Benchmark for RbReO4 (I41/a)

Formation energy: calculated: r²SCAN+rVV10 -2.058 eV/atom; optB86b-vdW -2.026 eV/atom; DFT (PBE) -1.949 eV/atom; DFT (PBEsol) -1.927 eV/atom; HSE06 hybrid DFT -1.875 eV/atom; r2SCAN meta-GGA -2.05 eV/atom; AM05 -1.943 eV/atom; SevenNet-0 (machine-learned potential) -1.935 eV/atom | measured: -1102.9 kJ/mol, or -1.9051 eV/atom (formation enthalpy, 298 K); -1103 kJ/mol, or -1.905 eV/atom (formation enthalpy, evaluated thermochemical data)
Lattice constant c: calculated: DFT (PBE) 13.49 Å; HSE06 hybrid DFT 13.29 Å; r2SCAN meta-GGA 12.99 Å | measured: 13.193 Å (H0_4)
Density: calculated: DFT (PBE) 4.57 g/cm³; r²SCAN+rVV10 5.15 g/cm³; optB86b-vdW 4.98 g/cm³; r2SCAN meta-GGA 4.95 g/cm³; HSE06 hybrid DFT 4.716 g/cm³ | measured: 4.99 g/cm³ (H0_4)